DFT results

We ran r2SCAN+rVV10 on TaFeSr2O6 [C2/m] and found that its maximum magnetic moment on an individual atom is 3.94 Bohr magnetons, its spontaneous magnetization is 0.00 T and its energy by which FM order is favored over the best competing order is -31 meV per magnetic atom. We ran r2SCAN on γ-TiCu [P4/nmm] and found that its cell volume per atom is 14.1 A^3/atom. In experiments on it, the volume is 14.22 Å³/atom (diffraction).